Computed values

| Formula | Symmetry | Case | Method | Result | measured |
|---|---|---|---|---|---|
| magnesium chromium oxide MgCr3O9 | Cc, No. 9 | - | r²SCAN+U shifted to the HSE06 gap | n at 589 nm along the indicatrix axis 62° from the crystallographic c axis 2.22; refractive index n along [010] at λ = 589 nm 2.42; refractive index at 589 nm in a direction 25° from the a axis 2.50 | - |
| Ba2NpO2N2 | I4/mmm, No. 139 | - | r²SCAN | shortest Np–N bond length 2.12 angstrom; shortest Np–O bond length 2.18 angstrom; shortest Ba–O bond length 2.69 angstrom | - |
| Sr2NpO2N2 | I4/mmm, No. 139 | - | r²SCAN | n(N 2p) per atom summed over filled states 3.9; occupied N 2p band centre relative to the VBM -2.51 eV | - |
| ZrTa4Nb5 | P4/mmm | - | r²SCAN | mean atoms-in-molecules (AIM) basin volume for Zr 17.4 Å^3; mean atoms-in-molecules (AIM) basin volume for Ta 18.9 Å^3; mean atoms-in-molecules (AIM) basin volume for Nb 18.3 Å^3 | - |
| CrRu3P2 | Pmc21 | - | r²SCAN | Cr-3d N(EF) per eV per Cr atom 0.79; Ru-4d N(EF) per eV per Ru atom 0.77; P-3p N(EF) per eV per P atom 0.095 | - |
| Cs2LiNbTe4 | Fddd | - | r²SCAN+rVV10 | E above hull 25 meV/atom; cohesion energy 3.47 eV/atom; crystal density 4.48 g/cc; formation energy with SOC -0.968 eV/atom | - |
| silver bismuth iridium oxide AgBi2IrO8 | Cmmm, No. 65 | - | r²SCAN | mean atoms-in-molecules (AIM) basin volume for Ag 14.9 Å^3; mean atoms-in-molecules (AIM) basin volume for Bi 15.0 Å^3; mean atoms-in-molecules (AIM) basin volume for Ir 11.2 Å^3; mean atoms-in-molecules (AIM) basin volume for O 12.9 Å^3 | - |
| lithium cerium neptunium sulfide Li4CeNp3S8 | R-3m, No. 166 | - | r²SCAN | average electron effective mass 0.43 m₀ | - |
| thorium plutonium phosphide ThPuP2 | R-3m, No. 166 | - | r²SCAN | unsigned on-site spin magnetic moment (Pu, w/ SOC) 4.61 μB | - |
| C8H20Ga2O2 | P-1, No. 2 | - | r²SCAN+rVV10 | mean atoms-in-molecules (AIM) basin volume for Ga 12.1 Å^3; mean atoms-in-molecules (AIM) basin volume for H 7.3 Å^3; mean atoms-in-molecules (AIM) basin volume for C 11.7 Å^3; mean atoms-in-molecules (AIM) basin volume for O 12.8 Å^3 | - |
| Zr5Pb3Sn intermetallic | P6_3/mcm, No. 193 | - | r²SCAN | n(Zr 4d) per atom summed over filled states 3.1; zirconium 4d band centre (filled states only, Fermi level at zero) -1.62 eV; n(Pb 6s) per atom summed over filled states 1.5; lead 6s band centre (filled states only, Fermi level at zero) -9.11 eV; n(Pb 6p) per atom summed over filled states 2.9; lead 6p band centre (filled states only, Fermi level at zero) -2.56 eV | - |
| Ba2Zn(PO4)2 | C2/m, No. 12 | - | r²SCAN | atomic volume 16 Å^3/atom | - |
| sodium strontium thorium sulfide Na2SrThS4 | P2/m, No. 10 | - | r²SCAN+rVV10 | E above hull 26 meV/atom; cohesion energy 4.89 eV/atom; crystal density 4.13 g/cc; formation energy with SOC -2.029 eV/atom | - |
| strontium hafnium fluoride SrHfF6 | P2_1/c, No. 14 | - | r²SCAN shifted to the HSE06 gap | lowest photon energy with direct absorption coefficient α_dir ≥ 1 μm⁻¹ 9.63 eV; calculated optical absorption onset relative to Eg 0.15 eV; lowest photon energy with direct absorption coefficient α_dir ≥ 10 μm⁻¹ 9.98 eV; α_direct at λ = 589 nm 0.00 per μm; maximum theoretical PV efficiency for a 0.5-micrometer-thick absorber (direct absorption only) 0.0 % | - |
| ytterbium nickel indium germanide Yb7Ni4InGe12 | P4/m, No. 83 | - | r²SCAN | optical reflectivity R at 450 nm 52 %; optical reflectivity R at 550 nm 51 %; optical reflectivity R at 633 nm 52 %; optical reflectivity R at 650 nm 52 % | - |
| cesium cobalt titanium sulfide Cs2CoTiS4 | Fddd, No. 70 | - | r²SCAN+rVV10 | mean atoms-in-molecules (AIM) basin volume for Cs 38.4 Å^3; mean atoms-in-molecules (AIM) basin volume for Co 12.9 Å^3; mean atoms-in-molecules (AIM) basin volume for Ti 10.0 Å^3; mean atoms-in-molecules (AIM) basin volume for S 34.7 Å^3 | - |
| Hf2Co2Ni5 intermetallic | C2/m, No. 12 | - | r²SCAN | Bader partial charge averaged over Hf sites 1.65 e; Bader partial charge averaged over Co sites -0.31 e; Bader partial charge averaged over Ni sites -0.54 e | - |
| Cu2Mo3Se4 | P-1 | - | r²SCAN | Cu-3d N(EF) per eV per Cu atom 0.075; Mo-4d N(EF) per eV per Mo atom 0.73; Se-4p N(EF) per eV per Se atom 0.27 | - |
| CoNi intermetallic | P-6m2, No. 187 | - | r²SCAN | Co atomic magnetic moment μ(Co) 1.98 μB; Ni atomic magnetic moment μ(Ni) 0.79 μB | CoNi (alloy, Fm-3m): ordered moment = 0.65 μB (for Ni, neutron diffuse scattering); CoNi (Fm-3m): ordered moment = 1.8 μB (for Co, neutron diffraction) |
| manganese iron silicide MnFeSi4 | P4/mmm, No. 123 | - | r²SCAN | ε2 at 3 eV excluding the intraband (Drude) term 12; ε2 at 5 eV excluding the intraband (Drude) term 19 | - |
| cesium lead chromium chloride CsPbCrCl6 | P312, No. 149 | - | r²SCAN+U+rVV10 | E above hull 86 meV/atom; crystal density 3.29 g/cc; formation energy with SOC -1.533 eV/atom | - |
| SrIr2Al9 intermetallic | P6/mmm, No. 191 | - | r²SCAN | colour parameter L* 81; CIE a* -4; CIELAB b* -2; C* 5 | - |
| FePt5 | Amm2 | - | r²SCAN | mean atoms-in-molecules (AIM) basin volume for Fe 9.9 Å^3; mean atoms-in-molecules (AIM) basin volume for Pt 16.0 Å^3 | - |
| EuCrAmSnO6 | F-43m, No. 216 | 119Sn Mössbauer spectrum | r²SCAN | Sn Mössbauer isomer shift with respect to CaSnO3 or SnO2 -0.07 mm/s; electric quadrupole splitting at the tin nucleus 0.08 mm/s; main component Vzz of the EFG tensor at Sn -0.96 ×10²¹ V/m²; EFG asymmetry parameter η at the Sn site 0.00 | - |